Simulation summary

## GaGePb (space group R-3m)
r2SCAN meta-GGA results
formation enthalpy: 0.20 eV/atom

## monoclinic Ca3Al2As4 (space group C2/c), +2.4% biaxial strain in the (010) plane
PET-MAD-S 1.6 (machine-learned potential) results
mean atomic volume: 25.1 Å³ per atom

## orthorhombic In2Ga3AlP6 (space group Pmm2)
GFN1-xTB (tight binding) results
compression modulus: 72 GPa

## rock-salt titanium carbide (space group Fm-3m), +1.5% uniaxial strain along [001], other dimensions held
r2SCAN meta-GGA results
average nearest-neighbor distance: 2.164 Å
shortest C–neighbor distance in the first coordination shell: 2.164 Å
longest C bond length in the first coordination shell: 2.196 Å

## CsPbCO3F (space group P-6m2), +1% biaxial strain in the (0001) plane
PET-OMat-S (machine-learned potential) results
mean atomic volume: 19.1 Å³ per atom
experimental value: unstrained CsPbCO3F (P-6m2): volume = 18.35 Å³/atom (293 K, diffraction)

## tetragonal CuHg2AlS4 (space group I-4)
optB88-vdW results
calculated lowest direct bandgap: 0.198 eV

## KRb3Cl4F4 (space group Amm2), +3.6% shear strain between [001] and [100]
HSE06 hybrid DFT results
calculated lowest direct bandgap: 4.777 eV
strain-induced change in total energy: 0.286 meV per atom
stress in shear: 0.101 GPa

## hexagonal CuCNTe (space group P6_3mc)
r2SCAN meta-GGA results
formation enthalpy: 0.30 eV/atom

## Sc2AsO2 (space group I4/mmm)
DFT (PBEsol) results
formation enthalpy: -2.64 eV/atom

## orthorhombic tungsten disilicide (WSi2) (space group Fddd)
r2SCAN meta-GGA results
remark: without LO-TO splitting
top zone-centre optical mode: 404 cm-1
experimental value: WSi2 (I4/mmm): highest zone-centre phonon = 450 cm⁻¹ (film, Raman scattering)

## orthorhombic Ti3TaNb2W3Al3 (space group Imm2), +2% biaxial strain in the (001) plane, other dimensions held
DFT (PBEsol) results
remark: without LO-TO splitting
top zone-centre optical mode: 322 cm-1

## rhombohedral Mg2Zn2S3Te (space group R3m), -0.75% biaxial strain in the (0001) plane
r2SCAN meta-GGA results
calculated lowest direct bandgap: 0.772 eV